Calculations on CuPt-ordered GaAlAs$_{2}$ (uniaxially strained by +0.75% along [0001]) with PET-OMat-S+D3(BJ) (machine-learned potential) (remark: without LO-TO splitting) yield an ω$_{max}$(Γ) of 359 cm⁻¹.
Calculations on Cs$_{2}$HgF$_{4}$ [I4/mmm, No. 139] ((001) in-plane biaxial strain of +3%, no out-of-plane cell relaxation) with DFT-LDA yield a strain energy per atom of 9.141 meV atom⁻¹ and a mean in-plane stress σ$_{∥}$ (positive = tensile) of 2.140 GPa.
With DFT (PBEsol), we obtain for Al3P2As [P3m1] a bulk modulus B of 79 GPa.
With PBE0@PBE, we obtain for Bi2Al4O9 [Pbam] a computed minimum direct band gap of 4.719 eV.
Calculations on SnWO$_{5}$ [I4mm, No. 107] (under 6 GPa) with HSE06@PBE yield a computed minimum direct band gap of 4.244 eV.
Calculations on wurtzite GaN [P63mc] (-1.5% uniaxial strain along [0001]) with GFN1-xTB (tight binding) yield a V/N of 13 Å3/atom. Measurements on unstrained GaN (P63mc) find a volume of 11.52 Å³/atom (diffraction).
With non-SCC DFTB (tight binding), we obtain for lonsdaleite (C) (under biaxial strain of +0.8% in the (0001) plane) an effective mass of electrons of 0.50 m_0. Measurements on unstrained C (diamond, Fd-3m) find an electron mass of 0.386 m_e (single crystal, conductivity, time-resolved cyclotron resonance).
Calculations on Cd$_{4}$GeSiO$_{8}$ [I$\bar{4}$, No. 82] with DFT (r2SCAN) yield a computed minimum direct band gap of 1.867 eV.
Calculations on Mn4SeTe3 [P4mm] (+1% biaxial strain in the (001) plane) with DFT-LDA yield a largest on-site spin moment of 3.423 μB.
With HSE06@PBE, we obtain for GaAl$_{2}$N$_{2}$P [P2$_{1}$, No. 4] (with the lattice vectors of GaAl$_{2}$N$_{2}$As) a computed bandgap of 3.3 eV.
With PET-OMat-S (machine-learned potential), we obtain for Ge$_{2}$Si$_{3}$ [R3m, No. 160] an E$_{f}$ of 0.0 eV/atom.
With PBE+SOC, we obtain for Cu$_{6}$InBi [Pmm2, No. 25] a N(E) within ~0.2 eV of E$_{F}$ of 0.290 states/eV per atom.